Calculated properties

AlCdPSe (space group No. 160) by GAM -> C13 31.00 GPa, C33 123.0 GPa, C44 25.63 GPa, ν_H 0.275, polycrystalline longitudinal elastic wave velocity v_l 4.842 km/s, S-wave velocity of the polycrystalline material 2.698 km/s
PdHf₂N (space group No. 166) by DFT-PBEsol -> C13 123.8 GPa, C33 362.7 GPa, C44 62.90 GPa, direction-averaged Drude plasma frequency 4.340 eV, Drude ħω_p (ab-plane component) 4.896 eV, ħω_p,c 2.929 eV
InCuPt₂ (space group No. 139) by DFT-PBEsol -> C13 172.7 GPa, C33 252.7 GPa, C44 74.85 GPa, direction-averaged Drude plasma frequency 6.960 eV, Drude ħω_p (ab-plane component) 6.237 eV, ħω_p,c 8.218 eV
GaTaO4 (space group I41md) by DFT-PBEsol -> C13 159.9 GPa, C33 412.4 GPa, C44 99.16 GPa, ν_H 0.304, polycrystalline longitudinal elastic wave velocity v_l 6.665 km/s, S-wave velocity of the polycrystalline material 3.540 km/s
Na2InAlSe4 (space group I-4) by DFT-PBEsol -> C13 25.06 GPa, C33 21.79 GPa, C44 14.47 GPa, ν_H 0.362, polycrystalline longitudinal elastic wave velocity v_l 3.129 km/s, S-wave velocity of the polycrystalline material 1.453 km/s
ZnRb₂GeTe₄ (space group No. 121) by DFT-PBEsol -> C13 8.14 GPa, C33 52.25 GPa, C44 6.87 GPa, ν_H 0.285, polycrystalline longitudinal elastic wave velocity v_l 2.488 km/s, S-wave velocity of the polycrystalline material 1.363 km/s
Zr2Ti2PbGa (space group I4mm) by DFT-PBEsol -> C13 91.42 GPa, C33 204.7 GPa, C44 60.04 GPa, largest local magnetic moment (spin contribution) 0.401 Bohr magnetons, ν_H 0.301, polycrystalline longitudinal elastic wave velocity v_l 4.739 km/s
CaS₂ (calcium disulfide) (space group No. 140) by DFT-PBEsol -> C13 26.19 GPa, C33 106.8 GPa, C44 34.71 GPa, ν_H 0.242, polycrystalline longitudinal elastic wave velocity v_l 6.284 km/s, S-wave velocity of the polycrystalline material 3.668 km/s
Cs₂TeCl₄I₂ (space group No. 87) by DFT-PBEsol -> C13 8.78 GPa, C33 11.62 GPa, C44 5.82 GPa, ν_H 0.299, polycrystalline longitudinal elastic wave velocity v_l 2.066 km/s, S-wave velocity of the polycrystalline material 1.106 km/s
MgSrS₂ (space group No. 123) by DFT-PBEsol -> C13 24.48 GPa, C33 136.0 GPa, C44 30.46 GPa, ν_H 0.238, polycrystalline longitudinal elastic wave velocity v_l 5.930 km/s, S-wave velocity of the polycrystalline material 3.476 km/s
Al₄PAs₂Sb (space group No. 82) by DFT-PBEsol -> C13 52.81 GPa, C33 103.2 GPa, C44 48.56 GPa, ν_H 0.272, empirically estimated Vickers hardness 5.680 GPa, polycrystalline longitudinal elastic wave velocity v_l 5.769 km/s
Cu₄PtCoMg₂ (space group No. 139) by DFT-PBEsol (remark: not the ground state) -> C13 120.8 GPa, C33 187.8 GPa, C44 102.1 GPa, largest local magnetic moment (spin contribution) 0.999 Bohr magnetons, ν_H 0.302, polycrystalline longitudinal elastic wave velocity v_l 4.972 km/s
ZnSbAs (space group No. 156) by DFT-PBEsol -> C13 54.48 GPa, C33 92.31 GPa, C44 46.36 GPa, ν_H 0.293, polycrystalline longitudinal elastic wave velocity v_l 4.036 km/s, S-wave velocity of the polycrystalline material 2.183 km/s
AuIr₃ (space group No. 166) by DFT-r2SCAN -> C13 180.4 GPa, C33 446.1 GPa, C44 79.86 GPa, ν_H 0.317, polycrystalline longitudinal elastic wave velocity v_l 4.620 km/s, S-wave velocity of the polycrystalline material 2.391 km/s
InSc₂Mg (space group No. 123) by DFT-PBEsol -> C13 56.38 GPa, C33 84.77 GPa, C44 63.10 GPa, ν_H 0.249, polycrystalline longitudinal elastic wave velocity v_l 5.145 km/s, S-wave velocity of the polycrystalline material 2.973 km/s
Co₃CdO₄ (space group No. 166) by DFT-PBEsol (remark: not the ground state) -> C13 148.1 GPa, C33 191.8 GPa, C44 30.83 GPa, largest local magnetic moment (spin contribution) 2.527 Bohr magnetons, ν_H 0.431, polycrystalline longitudinal elastic wave velocity v_l 5.332 km/s
Na2Fe2OSe2 (space group I4/mmm) by DFT-PBEsol -> C13 21.92 GPa, C33 72.11 GPa, C44 19.39 GPa, largest local magnetic moment (spin contribution) 3.126 Bohr magnetons, ν_H 0.258, polycrystalline longitudinal elastic wave velocity v_l 4.240 km/s [experimental value: ordered moment = 3 μB (powder, for Fe, 57Fe Mössbauer hyperfine field extrapolated to 0 K)]
AuAg2Zn (space group P4/mmm) by DFT-PBEsol -> C13 117.0 GPa, C33 159.6 GPa, C44 46.75 GPa, direction-averaged Drude plasma frequency 8.214 eV, Drude ħω_p (ab-plane component) 8.261 eV, ħω_p,c 8.118 eV
InMoCa₂N (space group No. 123) by DFT-HSE06 -> C13 48.73 GPa, C33 278.9 GPa, C44 64.47 GPa, largest local magnetic moment (spin contribution) 1.465 Bohr magnetons, ν_H 0.194, polycrystalline longitudinal elastic wave velocity v_l 5.167 km/s
CaKCsH₄ (space group No. 107) by DFT-PBEsol -> C13 8.00 GPa, C33 32.71 GPa, C44 8.35 GPa, ν_H 0.232, polycrystalline longitudinal elastic wave velocity v_l 3.716 km/s, S-wave velocity of the polycrystalline material 2.197 km/s
AlIn₂Zr (space group No. 139) by DFT-HSE06 -> C13 43.40 GPa, C33 171.9 GPa, C44 69.40 GPa, ν_H 0.209, polycrystalline longitudinal elastic wave velocity v_l 5.105 km/s, S-wave velocity of the polycrystalline material 3.095 km/s
Mg2In3AlO8 (space group R-3m) by DFT-PBEsol -> C13 92.17 GPa, C33 264.8 GPa, C44 62.61 GPa, ν_H 0.306, polycrystalline longitudinal elastic wave velocity v_l 6.613 km/s, S-wave velocity of the polycrystalline material 3.499 km/s
ZnLiKTe₂ (space group No. 156) by DFT-PBEsol -> C13 13.28 GPa, C33 43.52 GPa, C44 14.50 GPa, ν_H 0.260, polycrystalline longitudinal elastic wave velocity v_l 3.273 km/s, S-wave velocity of the polycrystalline material 1.864 km/s
Ag₂SrO₂ (space group No. 141) by LDA+U -> C13 83.58 GPa, C33 251.0 GPa, C44 13.27 GPa, ν_H 0.379